Band gap: theory against experiment

CsCu2Br3 (Cmcm)
- calculated, PBE: 1.47 eV
- calculated, PBEsol+D3(BJ): 1.46 eV
- calculated, PBEsol0: 3.68 eV
- calculated, PBE+SOC: 1.82 eV
- calculated, r2SCAN: 1.90 eV
- calculated, HSE06: 3.09 eV
- calculated, LDA: 1.74 eV
- calculated, PBEsol: 1.71 eV
- lab: 3.89 eV (optical gap, powder, photoluminescence excitation peak at room temperature)

β-K2Hg3Ge2S8
- calculated, rev-vdW-DF2: 1.42 eV
- calculated, PBEsol: 1.44 eV
- calculated, LDA: 1.33 eV
- calculated, PBE: 1.54 eV
- calculated, LAK: 2.00 eV
- calculated, AM05: 1.56 eV
- calculated, HSE06: 2.33 eV
- calculated, r2SCAN+D3(BJ): 1.74 eV
- lab: 2.7 eV (monoclinic)

MnP (Pnma)
- calculated, LDA: 0.00 eV
- calculated, r2SCAN: 0.00 eV
- calculated, revPBE: 0.00 eV
- calculated, AM05: 0.00 eV
- calculated, WC: 0.00 eV
- calculated, PBEsol: 0.00 eV
- calculated, PBE: 0.00 eV
- calculated, PW91: 0.00 eV
- lab: 0 eV (a metal, no gap)

AuSe (C2/m)
- calculated, PBE: 0.37 eV
- calculated, PBEsol: 0.00 eV
- calculated, MS2: 0.00 eV
- calculated, HSE06: 0.98 eV
- calculated, r2SCAN: 0.19 eV
- calculated, SCAN: 0.30 eV
- calculated, PBE0: 1.56 eV
- calculated, revPBE+D3: 0.00 eV
- lab: 0.6 eV (α, bulk)
- lab: 0.7 eV (β, bulk)